copper(I) sulfide (space group P6122) by HSE06 hybrid DFT → computed least direct gap 1.59 eV, density 4.99 g/cm³, energy above competing phases 44 meV/atom; vs measured: Cu2S (monoclinic low chalcocite, P21/c): smallest direct gap 1.28 eV (nanostructure, film, UV-visible reflectance); Cu2S (rhombic, P21/c): density 5.6 g/cm³ (288 to 298 K)